First-principles data

| compound | space group | method | remark | formation energy [eV/atom] | observed |
|---|---|---|---|---|---|
| Ni$_{3}$Ga$_{2}$Sb$_{2}$ | C2/m, #12 | PBE | - | -0.24 | - |
| Ni$_{2}$AgAl | Fm$\bar{3}$m, #225 | PET-OMat-S (machine-learned potential) | - | -0.19 | - |
| TiWAl6 | Cmmm | PBEsol+SOC | doubtful: it includes the strain energy of another functional's geometry | -0.29 | - |
| Nb$_{3}$TiN$_{4}$ | P$\bar{6}$m2, #187 | PBE | - | -1.23 | - |
| TaNb$_{2}$SbO$_{10}$ | Pm, #6 | vdW-DF-C09 | - | -2.44 | - |
| TaWMoN3 | R3 | optB88-vdW | - | -0.72 | - |
| MgNb2O6 | Cmmm | PBE | - | -2.71 | MgNb2O6 (Pbcn): formation enthalpy = -2576 kJ/mol (powder, DSC heat of reaction of MgO with Nb2O5) |
| InGaSbAs | R3m | PBE | - | -0.18 | - |
| Sc$_{3}$InAlN$_{5}$ | Imm2, #44 | PBE | - | -1.24 | - |
| Co$_{4}$Ag$_{3}$Al$_{7}$ | P3m1, #156 | SevenNet-l3i5 (machine-learned potential) | - | -0.06 | - |
| GaAlB$_{2}$Sb$_{4}$ | Pmm2, #25 | rVV10 | - | 0.69 | - |
| Ti$_{3}$VSi$_{2}$Ge$_{2}$ | Pmmm, #47 | r2SCAN | - | -0.41 | - |
| La$_{4}$S$_{5}$O | Cm, #8 | r2SCAN | doubtful: it includes the strain energy of another functional's geometry | -2.70 | - |
| BaSrHfPbO6 | P42/mmc | MS2 | doubtful: it includes the strain energy of another functional's geometry | -2.66 | - |
| PbCaZr2O6 | P4/mmm | r2SCAN | - | -3.03 | - |
| ordered In$_{0.5}$Ga$_{0.5}$Te | P3m1, #156 | PET-MAD-S 1.6 (machine-learned potential) | doubtful: it includes the strain energy of another functional's geometry | -0.46 | - |
| Cd$_{6}$S$_{5}$Se | P3m1, #156 | PBE | - | -0.67 | - |
| Zr2CN | P3m1 | PBEsol | - | -1.49 | - |
| YGaAlN$_{3}$ | Imm2, #44 | PBE | - | -0.80 | - |
| NaBr$_{2}$Cl | P4/mmm, #123 | PET-MAD-S 1.6 (machine-learned potential) | - | -1.08 | - |
| CeOSe | F-43m | PBEsol | - | -1.85 | - |
| KMgBi | P4/nmm, #129 | RPBE | - | -0.46 | - |
| RhNiAl$_{2}$ | P4/mmm, #123 | RPBE | - | -0.82 | - |
| Li$_{2}$BiGaO$_{4}$ | P$\bar{3}$m1, #164 | LDA | - | -1.75 | - |
| B$_{6}$N$_{5}$P | Cm, #8 | LDA | doubtful: it includes the strain energy of another functional's geometry | -1.07 | - |
| SnHgSTe | Pmm2, #25 | SCAN | doubtful: it includes the strain energy of another functional's geometry | -0.15 | - |
| monoclinic Ni4HfSrSi4 | C2/m, no. 12 | PBEsol | - | -0.68 | - |
| Zr$_{5}$CoGa$_{3}$ | P6$_{3}$/mcm, #193 | PBE | - | -0.47 | - |
| body-centered tetragonal ZnO | - | LDA | - | -1.73 | ZnO (wurtzite, P63mc): formation enthalpy = -350.5 kJ/mol (298.15 K) |
| Co2ZrSi6 | Immm | PBE | doubtful: it includes the strain energy of another functional's geometry | -0.40 | - |
| CoPt$_{2}$Ni | Cm, #8 | PBEsol | - | -0.05 | - |
| tetragonal ScMgTe2I | I-4m2, no. 119 | PBEsol | - | -0.88 | - |